formula, space group, case, method, remark, result, experiment
Mg₂S₄Si, I4̄2m, -, HSE06, -, heat of formation -1.23 eV per atom, -
S₂Sb₂Se, R3̄m, -, HSE06+D3, -, minimum optical phonon frequency ω_min at the Γ point (imaginary modes negative) 54.01 cm⁻¹, -
Ag₂BiCl₆Li, R3, -, r²SCAN, without LO-TO splitting, maximum zone-center phonon frequency (no LO-TO splitting) 254 cm⁻¹, -
ordered Si₀.₅Ge₀.₁₂₅Sn₀.₃₇₅, Cmm2, ε_biax = +3% in the (001) plane, r²SCAN, -, distance from silicon to the furthest atom in its first coordination sphere 2.617 Å; strain along the (001) plane normal -2.442 %, -
CGaOY, R3̄m, -1.5% uniaxial strain parallel to [11̄00], rev-vdW-DF2, -, computed direct band gap 1.657 eV, -
Bi₃PdZr₂, P4̄m2, lattice parameters set to Zr₂PdSb₃ values, PBEsol, -, density of states N(E) averaged over approximately EF ± 0.2 eV 0.593 states/eV per atom, -
PtTa₇, I4/mmm, -0.5% uniaxial strain parallel to [100], EAM (force field), -, minimum optical phonon frequency ω_min at the Γ point (imaginary modes negative) 83.15 cm⁻¹, -
CaMgS₂, P4/mmm, -, PBEsol, -, static dielectric constant κ 21.2, -
In3AlNAs3, Cm, -, PET-OMat-S (machine-learned potential), -, heat of formation -0.12 eV per atom, -
K, Im-3m, +1% biaxial strain in the (001) plane, r²SCAN+rVV10, -, computed bandgap 0.00 eV, "unstrained K (Im-3m): band gap 0 eV (a metal, no gap)"
HfS₄Se₄Sn₃, P3m1, -, rev-vdW-DF2, -, electron effective mass m* 0.50 mₑ, -
Co₄MnSc, F4̄3m, -, PBEsol, without LO-TO splitting, maximum zone-center phonon frequency (no LO-TO splitting) 383 cm⁻¹, -